According to LDA, tetragonal ZrTiZn in No. 107 has a mean atomic volume of 17.0 Å³ per atom.
At the HSE12 level, hexagonal Nb3CoAl3Ge2 in No. 189 shows a mean atomic volume of 14.9 Å³ per atom.
At the r2SCAN level, Au5Ge in P-1 shows a mean atomic volume of 17.7 Å³ per atom.
According to LDA, trigonal SnGeSi4 in No. 156 (uniaxial strain ∥ [0001]: -0.8%) has a mean atomic volume of 21.8 Å³ per atom.
At the SevenNet-0 (machine-learned potential) level, rhombohedral InGa2B2Sb5 in No. 160 (pressurized to 1.5 GPa) (remark: doubtful: it relaxed to a cell whose proportions differ from the given one's by over 8%) shows a mean atomic volume of 24.5 Å³ per atom.
Measurements on ZrS (P4/nmm) find a volume of 19.88 Å³/atom (diffraction). At the PBEsol level, WC-type ZrS in P-6m2 shows a mean atomic volume of 17.3 Å³ per atom.
At the r2SCAN level, monoclinic Sc2InP in No. 12 shows a mean atomic volume of 22.0 Å³ per atom.
At the PBEsol level, rhombohedral MgZn2In2O6 in No. 160 ((11-20)-plane biaxial strain: +2%) shows a mean atomic volume of 13.0 Å³ per atom.
Experimentally, CuO (C2/c) has a volume of 10.11 Å³/atom (diffraction). At the BEEF-vdW level, CuO in P42/mmc shows a mean atomic volume of 11.5 Å³ per atom.
According to SevenNet-l3i5 (machine-learned potential), orthorhombic K2CdFCl3 in No. 71 has a mean atomic volume of 27.4 Å³ per atom.
At the PBEsol level, PbSi3Ge4 in R3m shows a mean atomic volume of 23.5 Å³ per atom.
At the optB88-vdW level, tetragonal Sc3Pd2Ni in No. 123 (uniaxial strain ∥ [110]: -1%) shows a mean atomic volume of 17.1 Å³ per atom.
According to AM05, tetragonal Au2CuAl in No. 123 has a mean atomic volume of 14.9 Å³ per atom.
At the PBEsol level, CdI3 in C2 shows a mean atomic volume of 43.1 Å³ per atom.
At the r2SCAN level, Au3Ni in P63/mmc shows a mean atomic volume of 15.8 Å³ per atom.
At the HSE06+D3 level, ScSeF in C2/m (+2.25% biaxial strain in the (001) plane) shows a mean atomic volume of 18.3 Å³ per atom.